Simulation summary

formula & symmetry & system & theory & result & measured \\
\hline
delafossite InAgO$_2$ & R-3m & - & HSEsol & E$_{form}$ -1.12 eV atom⁻¹ & - \\
Cr$_2$NiO$_4$ & Fd-3m & - & vdW-DF-cx & cell volume per atom 9.9 Å³ per atom & volume 10.24 Å³/atom (302 K, diffraction) \\
ThOS & P4/nmm & - & HSE06+D3 & E$_{form}$ -3.34 eV atom⁻¹ & - \\
CuSe$_3$Br & Pmna & - & r²SCAN, Reuss's bound, as under hydrostatic pressure & bulk elastic modulus 16 GPa & - \\
hcp Tc & P63/mmc & - & PBE & bulk elastic modulus 299 GPa & bulk modulus 281 GPa \\
BaSm2ZnO5 & Pnma & - & r²SCAN+D3 & unit-cell edge length a 12.515 Å; unit-cell parameter b 5.790 Å; unit-cell parameter c 7.175 Å & a = 7.204, b = 12.588, c = 5.812 Å (orthorhombic green phase (BaY2CuO5 type), (Pbnm setting, x-ray powder Rietveld refinement, on the paper's own axes) \\
BaPdI$_4$O$_{12}$ & P1 & r²SCAN-relaxed geometry & HSE06 & theoretical VBM–CBM gap 3.86 eV & band gap 1.97 eV (UV-vis diffuse reflectance) \\
h-InTbO$_3$ & - & - & r²SCAN & cell volume per atom 14.1 Å³ per atom & volume 14.14 Å³/atom (273 K, diffraction) \\
B1 LaN & - & - & r²SCANh & cell volume per atom 18.6 Å³ per atom & volume 18.30 Å³/atom (diffraction) \\
InHf$_2$C MAX phase & - & - & LDA & longitudinal elastic wave velocity 4.90 km s⁻¹; shear sound velocity 2.94 km s⁻¹; Debye temperature 378 K & Debye temperature 330 K (211 MAX phase, calorimetric) \\
PbRh & P6/mmm & - & RPBE & cell volume per atom 22.1 Å³ per atom & volume 20.61 Å³/atom (diffraction) \\
ilmenite TiNiO$_3$ & - & - & PBE0 & highest zone-center phonon frequency with LO-TO splitting 796 1/cm & - \\